Calculated properties

According to DFT-PBEsol, the (110) face of InSb (11.5 Å thin film) has a CBM depth below vacuum of 3.98 eV. When the (110) surface of InSb (F-43m) is measured, the electron affinity is 4.59 eV (single crystal, (110) face, photoelectric threshold minus gap). According to RPBE, a neutral Zn antisite on the Cd site (Zn_Cd) (site 1 of 2) in Zn₂CdTe₃ [Cm] (supercell size: 36 atoms, reference: pure elements) (remark: doubtful: it includes the strain energy of another functional's geometry) has a formation energy E_f of -0.09 eV. According to SCAN, a neutral Nb antisite on the Ru site (Nb_Ru) in AlRu₂Nb [Fm3̄m] (cell size N_atoms = 32) has an electronic density of states near the Fermi level (within about 0.4 eV) of 0.317 states/eV per atom. According to RPBE, V₂Mo₂Se₃Te₅ [Pm] (remark: doubtful: it includes the strain energy of another functional's geometry) has a ΔHf of -0.30 eV atom⁻¹. At the DFT-PBE level, In₂CN [R3̄m] shows a length of lattice vector a of 3.343 Å and a length of lattice vector c of 16.86 Å. At the optB88-vdW level, a neutral missing W atom (v_W) in WTaS₄ [P6̄m2] (cell size N_atoms = 24) shows an electronic density of states near the Fermi level (within about 0.4 eV) of 0.640 states/eV per atom. According to DFT (LDA), the (100) face of NiTiGe₂ [Pmn2₁] (5.8 Å thin film) (remark: doubtful: it includes the strain energy of another functional's geometry) has a surface energy γ of 1.50 J/m^2. According to DFT (LDA), the (110) face of Cs₂SiF₆ [Fm3̄m] (12.5 Å thin film) has a CBM depth below vacuum of 1.54 eV. According to DFT-PBE, K₉Te₃H₂F [P3̄m1] (remark: doubtful: it includes the strain energy of another functional's geometry) has a formation energy referenced to the Pm3̄m phases of K₃TeF and K₃TeH of -1.326 meV per atom. According to DFT-PBE, the (100) surface of CoMnAs2 [Pmn21] (5.2 Å film) has an electronic density of states near the Fermi level (within about 0.2 eV) of 0.673 states/eV per atom, a DOS spin polarization near EF of -0.12 % and a largest on-site spin moment of 3.119 Bohr magnetons. At the DFT-PBEsol level, BaSb₂O₆ [P3̄1m] shows a volume of 15.9 A^3/atom. As measured, BaSb2O6 (P-31m) has a volume of 15.59 Å³/atom (294 K, diffraction). At the DFT (r2SCAN) level, the (001) face of TiLaGe₂ [Cmcm] (8.3 Å thin film) shows an E_vac − EF of 3.37 eV. According to DFT-PBE, the (001) face of pyrite-type PdSb₂ (9.8 Å thin film) has an E_vac − EF of 4.38 eV. According to DFT (r2SCAN), the (010) surface of SnS [Pnma] (8.0 Å film) has an IP of 5.28 eV. Experiment gives SnS (Pnma) an ionisation energy of 4.71 eV (single crystal, 300 K, XPS). According to BLYP, Ge substituting for P (next to 1 Ga and 3 In) in InGaP2 [R3m] (6.25% Ge) (remark: doubtful: the moment doesn't fit the electron count, so bands are partly filled on this k-mesh) has a total magnetic moment per cell of 0.524 Bohr magnetons and a largest on-site spin moment of 0.105 Bohr magnetons. According to DFT-PBE, BiCu [P6₃/mmc] (remark: doubtful: it includes the strain energy of another functional's geometry) has a ΔHf of 0.10 eV atom⁻¹.